{"compound": "SrAuMnAs2", "space_group": "I-4m2", "method": "PET-OMat-S (machine-learned potential)", "V/N [Å^3/atom]": 22.2}
{"compound": "YSc2InN4", "space_group": "I-4m2", "system": "+0.75% biaxial strain in the (001) plane", "method": "DFT (r2SCAN)", "V/N [Å^3/atom]": 12.7}
{"compound": "TiS", "space_group": "P6₃/mmc", "system": "+2.25% biaxial strain in the (0001) plane", "experiment": "unstrained TiS (P63/mmc): volume = 15.18 Å³/atom (diffraction)", "method": "DFT (PBEsol)", "V/N [Å^3/atom]": 14.7}
{"compound": "Rb2PbPBr", "space_group": "Cmmm", "method": "DFT (LDA)", "V/N [Å^3/atom]": 34.8}
{"compound": "B3 BeSe", "system": "+1% uniaxial strain along [110]", "method": "PET-OMAD-S (machine-learned potential)", "V/N [Å^3/atom]": 17.0}
{"compound": "Ta₃LaSr₃O₁₂", "space_group": "R3m", "method": "AM05", "V/N [Å^3/atom]": 13.0}
{"compound": "NiCoSi₄", "space_group": "P4/mmm", "system": "+1% uniaxial strain along [001]", "method": "GFN1-xTB (tight binding)", "V/N [Å^3/atom]": 14.2}
{"compound": "InCd₃", "space_group": "Pm-3m", "method": "DFT (r2SCAN)", "V/N [Å^3/atom]": 22.7}